First-principles data

crystal; symmetry; system; theory; result; measured
tetragonal AsRbSe₂Sr₃; P4/mmm; -2% equibiaxial strain in (001); r²SCAN; "a 6.369 Å; unit-cell edge length c 6.177 Å; crystal density 3.851 g/cm^3; average nearest-neighbour interatomic distance 3.102 Å; shortest As nearest-neighbour distance 3.089 Å; d_max from As to its first coordination shell 3.185 Å"; -
monoclinic NdO₈Sr₂V₃; C2/m; -; PBE+U; "a 5.586 Å; b-axis lattice constant 5.636 Å; unit-cell edge length c 11.99 Å; cell angle beta (conventional cell) 90.60 degrees"; -
monoclinic Br₂Mn; C2/m; -; rev-vdW-DF2; "a 6.625 Å; b-axis lattice constant 3.824 Å; unit-cell edge length c 6.208 Å; crystal density 4.535 g/cm^3; average nearest-neighbour interatomic distance 2.674 Å; cell angle beta (conventional cell) 90.24 degrees"; Br2Mn (hexagonal, P-3m1): density = 4.38 g/cm³
orthorhombic AgCoF₇Hf; Cmcm; -; PBE+U; "a 6.613 Å; b-axis lattice constant 10.47 Å; unit-cell edge length c 8.096 Å"; -
orthorhombic Br₂Cs₄FH; Cmmm; -3.6% equibiaxial strain in (010); GGA-PBE; "a 11.35 Å; b-axis lattice constant 12.83 Å; unit-cell edge length c 4.024 Å; crystal density 4.033 g/cm^3; average nearest-neighbour interatomic distance 3.123 Å; shortest Cs nearest-neighbour distance 2.883 Å"; -
monoclinic Cu₄O₂SSe; P2; -2.25% equibiaxial strain in (001); GGA-PBEsol; "a 4.362 Å; b-axis lattice constant 4.349 Å; unit-cell edge length c 5.815 Å; crystal density 5.980 g/cm^3; average nearest-neighbour interatomic distance 2.028 Å; shortest S nearest-neighbour distance 2.267 Å"; -
rhombohedral CHfNZr; R3m; -1% equibiaxial strain in (0001); GGA-PBE; "a 3.237 Å; unit-cell edge length c 16.14 Å; crystal density 10.06 g/cm^3; average nearest-neighbour interatomic distance 2.289 Å; shortest Hf nearest-neighbour distance 2.277 Å; d_max from Hf to its first coordination shell 2.295 Å"; -
trigonal AuPdSn₂; P3̄m1; under uniaxial strain of -0.75% in the [0001] direction; GGA-PBE; "a 4.250 Å; unit-cell edge length c 5.636 Å; crystal density 10.18 g/cm^3; average nearest-neighbour interatomic distance 2.794 Å; shortest Pd nearest-neighbour distance 2.786 Å; d_max from Pd to its first coordination shell 2.818 Å"; -
cubic AuW; Pm3̄m; -; GGA-PBE; "a 3.236 Å; crystal density 18.65 g/cm^3; average nearest-neighbour interatomic distance 2.803 Å"; -
orthorhombic MgN₂Si; -; -1.2% equibiaxial strain in (010); GGA-PBEsol; "a 5.213 Å; b-axis lattice constant 6.543 Å; unit-cell edge length c 4.934 Å; crystal density 3.174 g/cm^3; average nearest-neighbour interatomic distance 1.821 Å; shortest Si nearest-neighbour distance 1.734 Å"; "MgN2Si (Pna21): a = 5.272, b = 6.473, c = 4.986 Å (300 K, time-of-flight neutron powder diffraction, on the paper's own axes); unstrained MgN2Si (Pna21): density = 3140 kg/m³, or 3.14 g/cm³ (ceramic, 300 K)"
monoclinic CoCrF₆Rb; C2/m; -; PBE+U; "a 12.89 Å; b-axis lattice constant 7.329 Å; unit-cell edge length c 7.424 Å; cell angle beta (conventional cell) 125.0 degrees"; -
orthorhombic ordered Sn₀.₅Ge₀.₅Sc₂Te₄; C222; -; GGA-PBE; "a 8.445 Å; b-axis lattice constant 11.87 Å; unit-cell edge length c 8.450 Å; crystal density 5.458 g/cm^3; average nearest-neighbour interatomic distance 2.907 Å; shortest Ge nearest-neighbour distance 2.907 Å"; -
WMoS4; P-6m2; at 1.5 GPa; PBE+D3(BJ); "a 3.138 Å; unit-cell edge length c 11.88 Å; crystal density 6.687 g/cm^3; average nearest-neighbour interatomic distance 2.399 Å; shortest W nearest-neighbour distance 2.403 Å; d_max from W to its first coordination shell 2.403 Å"; -
HfNbSn2S8; Cm; -; PBE+D3(BJ); "a 23.60 Å; b-axis lattice constant 3.572 Å; unit-cell edge length c 6.410 Å; crystal density 4.877 g/cm^3; average nearest-neighbour interatomic distance 2.510 Å; cell angle beta (conventional cell) 105.4 degrees"; -
PbFeTaO5; C2/c; -; PBE+U; "a 7.169 Å; b-axis lattice constant 9.443 Å; unit-cell edge length c 7.656 Å; cell angle beta (conventional cell) 115.2 degrees"; -
Li4MoCrO8; Amm2; -; GGA-PBEsol; "a 6.300 Å; b-axis lattice constant 5.807 Å; unit-cell edge length c 8.542 Å; crystal density 3.227 g/cm^3; average nearest-neighbour interatomic distance 1.782 Å; shortest O nearest-neighbour distance 1.644 Å"; -
rhombohedral ordered AlIn₀.₅Ga₀.₅O₃; R3; external pressure of 4 GPa; GGA-PBEsol; "a 5.008 Å; unit-cell edge length c 13.32 Å; crystal density 5.759 g/cm^3; average nearest-neighbour interatomic distance 1.912 Å; shortest Al nearest-neighbour distance 1.879 Å; d_max from Al to its first coordination shell 1.991 Å"; -
rhombohedral ordered InTe₀.₅Se₀.₅; R3m; -; PBE+D3(BJ); "a 4.185 Å; unit-cell edge length c 25.41 Å; crystal density 5.640 g/cm^3; average nearest-neighbour interatomic distance 2.756 Å"; -
L10 PdZn; P4/mmm; -; GGA-PBEsol; "a 2.852 Å; unit-cell edge length c 3.380 Å; crystal density 10.38 g/cm^3; average nearest-neighbour interatomic distance 2.631 Å"; a = 2.899, c = 3.346 Å (diffraction)
trigonal Pb₆SeTe₅; P3̄m1; under uniaxial strain of -1% in the [112̄0] direction; r²SCAN; "a 4.576 Å; unit-cell edge length c 22.53 Å; crystal density 8.017 g/cm^3; average nearest-neighbour interatomic distance 3.220 Å; shortest Se nearest-neighbour distance 3.120 Å; d_max from Se to its first coordination shell 3.136 Å"; -
orthorhombic Ge₂Si₄W₃; Fmm2; under uniaxial strain of -1.2% in the [010] direction; GGA-PBEsol; "a 4.589 Å; b-axis lattice constant 13.59 Å; unit-cell edge length c 7.966 Å; crystal density 10.82 g/cm^3; average nearest-neighbour interatomic distance 2.597 Å; shortest W nearest-neighbour distance 2.573 Å"; -
BiSbTe₃; -; two-dimensional (2D) nanosheet; GGA-PBE; "a 4.358 Å; average nearest-neighbour interatomic distance 3.076 Å; vertical height h between the lowest and highest atoms 7.490 Å"; -
rock-salt BaTe; Fm3̄m; -; GGA-PBEsol; "a 6.969 Å; crystal density 5.200 g/cm^3; average nearest-neighbour interatomic distance 3.484 Å; shortest Te nearest-neighbour distance 3.484 Å; d_max from Te to its first coordination shell 3.484 Å"; a = 7.007 Å (experiment), density = 5.13 g/cm³ (298 K)
monoclinic MoS₄Ti; Cm; -; r²SCAN+D3(BJ); "a 12.09 Å; b-axis lattice constant 3.222 Å; unit-cell edge length c 5.684 Å; crystal density 4.138 g/cm^3; average nearest-neighbour interatomic distance 2.400 Å; cell angle beta (conventional cell) 99.52 degrees"; -